DFT results

DFT-PBEsol gives tetragonal Sc₃CoIn₂ (P4/mmm) (+2.4% (110) biaxial strain, out-of-plane dimension fixed) a lowest optical phonon at the zone centre (negative if imaginary) of 66.40 cm⁻¹.

DFT (LDA) predicts that cubic Mg₂Si (Fm3̄m) (+2.4% uniaxial strain parallel to [001]) has a lowest optical phonon at the zone centre (negative if imaginary) of 254.4 cm⁻¹.

hybrid DFT (HSE06) gives monoclinic Au₂Sc₂SeS₃ (Cm) (remark: without LO-TO splitting) a highest zone-center phonon of 352 cm-1.

r2SCAN+D3(BJ) predicts that tetragonal Al₅P₂As₃ (I4̄m2) has a volume of 21.6 Å³/atom.

r2SCAN+SOC predicts that tetragonal Mg₈Sr₃Er (P4̄m2) (remark: doubtful: it includes the strain energy of another functional's geometry) has an energy of mixing from Mg2Sr and Mg2Er in the Fd-3m structure of 13.82 meV/atom.

r2SCAN+SOC gives tetragonal NbRhPtAg (I4̄m2) a volume of 15.6 Å³/atom.

DFT-PBEsol predicts that tetragonal MgPt₂Ga (P4/mmm) has an elastic Debye temperature of 309.6 K.

optB86b-vdW predicts that orthorhombic TiNbGe (Ima2) has a density of states within about 0.2 eV of the Fermi level of 0.662 states/eV per atom.

vdW-DF-C09 predicts that tetragonal V₈Pt (I4/mmm) has a density of states within about 0.2 eV of the Fermi level of 1.017 states/eV per atom.

r2SCAN+D3(BJ) gives trigonal TaMoSe₃Te (P3m1) a formation energy of -0.72 eV/atom.

HSE06+D3 gives 3R-MoSe₂ (-2% uniaxial strain parallel to [112̄0]) a lowest optical phonon at the zone centre (negative if imaginary) of 177.7 cm⁻¹.

MS0 predicts that tetragonal Ti₂WNi (P4/mmm) has a formation energy of -0.21 eV/atom.

PET-OMat-S+D3(BJ) (machine-learned potential) gives cubic Zr₃GeO₈ (P4̄3m) a bulk modulus of 223 GPa.

SevenNet-0 (machine-learned potential) predicts that La2Pt2Mg (Immm) (remark: doubtful: it relaxed to a cell whose proportions differ from the given one's by over 8%) has a formation energy of -1.00 eV/atom.

DFT-PBEsol gives zircon-type LuPO4 (I41/amd) (-3% uniaxial strain along [001]) an energy relative to the unstrained cell of 11.03 meV/atom and a uniaxial stress, positive in tension of -10.54 GPa.

DFT (LDA) gives orthorhombic LuCoC₂ (Amm2) (+1.5% shear deformation between [001] and [010]) a density of states within about 0.2 eV of the Fermi level of 0.397 states/eV per atom.

MEAM (force field) gives D03-ordered Fe₃Al a lowest optical phonon at the zone centre (negative if imaginary) of 232.3 cm⁻¹.

r2SCAN+rVV10 predicts that ReSTe (P-6m2) has a volume of 21.3 Å³/atom. When ReSTe (F-43m) is measured, the volume is 21.19 Å³/atom (diffraction).

DFT-PBEsol predicts that Ba2Ag5YSe5S (Cm) has a volume of 24.2 Å³/atom.

hybrid DFT (HSE06) gives rhombohedral KYS₂ (R3̄m) (+1% (112̄0) biaxial strain) a theoretical smallest direct gap of 4.069 eV, an energy relative to the unstrained cell of 1.532 meV/atom and a mean in-plane stress, positive in tension of 0.937 GPa.

DFT (LDA) predicts that monoclinic YFeSi₂ (C2/m) has a theoretical band gap of 0.00 eV.

DFT-PBEsol gives AlNbO4 (I-4m2) a long-wavelength refractive index (mean over directions) of 2.234.

DFT-PBEsol gives orthorhombic BaZnO₂ (Cmcm) a volume of 15.2 Å³/atom. In the lab, BaZnO2 (P3121) shows a volume of 16.84 Å³/atom (diffraction).

hybrid DFT (HSE06) predicts that trigonal In₂Ga₂N₃As (P3m1) has a density of states within about 0.2 eV of the Fermi level of 0.055 states/eV per atom.

DFT (LDA) gives rhombohedral SnIn₂S₂Te₂ (R3m) a density of states within about 0.2 eV of the Fermi level of 0.269 states/eV per atom.

DFT-PBEsol gives ringwoodite (Mg₂SiO₄) a theoretical smallest direct gap of 4.934 eV. In the lab, Mg2SiO4 (forsterite, Pnma) shows a band gap of 8.4 eV (single crystal).

r2SCAN+D3(BJ)-ATM predicts that TaV₂ Laves phase (Fd3̄m) has a density of states within about 0.2 eV of the Fermi level of 1.540 states/eV per atom.

DFT (LDA) predicts that Sr3CoO6 (C2/m) has a density of states within about 0.2 eV of the Fermi level of 0.693 states/eV per atom, a spin polarisation near the Fermi level of -99.09 % and a largest spin moment on one atom of 1.410 μB.

r2SCAN+SOC gives orthorhombic HfV₃CN₃ (Amm2) (at the lattice parameters of HfNb₃CN₃) a density of states within about 0.2 eV of the Fermi level of 0.382 states/eV per atom.

hybrid DFT (HSE06) gives Cd5Sn3Se8 (R-3m) (+1.5% biaxial strain in the (0001) plane) a volume of 24.9 Å³/atom.

DFT (r2SCAN) predicts that monoclinic InGaAl₂N₃As (Cm) has a theoretical smallest direct gap of 0.926 eV.

AM05 predicts that trigonal Ga₃AlPAs₃ (P3m1) (-2% (0001) biaxial strain) has an energy relative to the unstrained cell of 10.08 meV/atom and a mean in-plane stress, positive in tension of -3.649 GPa.